First-principles data

crystal; symmetry; theory; remark; result; experiment
Heusler AlHfNi2; -; optB86b-vdW; -; volume 13.8 Å³/atom; -
hausmannite (trimanganese tetroxide); -; DFT-HSE06; -; "lattice constant a 5.745 Å; lattice constant c 9.525 Å"; a = 5.76, c = 9.44 Å (hausmannite)
rock-salt rubidium bromide; Fm-3m; AM05; -; lattice constant a 6.976 Å; a = 6.889 Å (fcc, 298 K)
3R-copper(I) chromite; -; PBEsol, at 300 K with vibrations, on the crystal relaxed again in that; -; volume 10.6 Å³/atom; volume = 10.91 Å³/atom (diffraction)
tetragonal barium tungsten oxide; -; r2SCAN+rVV10; -; "elastic constant C33 88.7 GPa; elastic constant C44 29.8 GPa; elastic constant C66 39.5 GPa"; -
Ga5Ba4LiSe12; P-42_1c; HSEsol; -; calculated least direct gap 2.90 eV; -
CrBr3 (chromium(III) bromide); R-3; rVV10; -; calculated band gap 1.40 eV; optical gap = 1.68 eV (4.2 K, optical absorption)
orthorhombic yttrium trifluoride; Pnma; HSEsol; -; calculated band gap 10.30 eV; -
Co2VGa; Fm-3m; RPBE; -; energy of formation -0.28 eV/atom; formation enthalpy = -113.6 kJ/mol (powder, 298 K, high-temperature direct synthesis calorimetry)
CeN (cerium mononitride); Fm-3m; DFT-PBE; -; spin moment of Ce 0.26 μB; -
Dy2O3; Ia-3; optB88-vdW; -; lattice constant a 10.642 Å; a = 10.665 Å (X-ray powder diffraction)
Li2ZrF6 (dilithium hexafluorozirconate); P-31m; HSEsol; without LO-TO splitting; top optical phonon 591 cm-1; -